With r2SCAN+rVV10, we obtain for Sc$_2$Te$_2$Se [No. 15] a volume of 27.8 Å³ per atom. With r2SCAN+rVV10, we obtain for NdAlBi2 [P-1] a formation energy of -0.55 eV per atom. With r2SCAN+U, we obtain for CoI2O9 [P-3c1] a volume of 10.7 Å³ per atom. With DFT (r2SCAN), we obtain for Be$_3$Zn$_3$P$_4$ [No. 215] a formation energy of -0.07 eV per atom. Calculations on BiFe$_2$SbO$_6$ [No. 36] with r2SCAN+U yield a shear modulus of 42 GPa and a Young's modulus of 104 GPa. With r2SCAN+rVV10, we obtain for CuTiTeO$_5$ [No. 2] a largest atomic moment of 0.59 μB, a magnetisation of 0.00 T and a lead of parallel spins over the best other order of -42 meV per magnetic atom. In the lab, LiBr (Fm-3m) shows a volume of 20.81 Å³/atom (diffraction). With r2SCAN+rVV10, we obtain for wurtzite LiBr a volume of 24.5 Å³ per atom. With DFT (r2SCAN), we obtain for SrFeF5 [C2/c] a largest atomic moment of 3.97 μB, a magnetisation of 0.00 T and a lead of parallel spins over the best other order of -52 meV per magnetic atom. With DFT (r2SCAN), we obtain for La$_2$FeGa$_6$ [No. 225] a density of 6.92 g/cm³, an energy above competing phases of 59 meV/atom, a cohesive energy of 3.84 eV/atom and a states at Fermi level of 0.32 per eV per atom. With DFT (r2SCAN), we obtain for Gd$_2$ScGe$_2$ [No. 127] (remark: the magnetic order is undecided) a net magnetic moment of 1.56 μB per atom. As measured, MgSiO3 (Pbca) has a volume of 10.41 Å³/atom (diffraction). Calculations on high-pressure clinoenstatite (MgSiO$_3$) [No. 15] with DFT (r2SCAN) yield a volume of 10.1 Å³ per atom. Calculations on Y$_2$Fe$_4$AlSi$_3$ [No. 38] with DFT (r2SCAN) yield a formation energy of -0.47 eV per atom.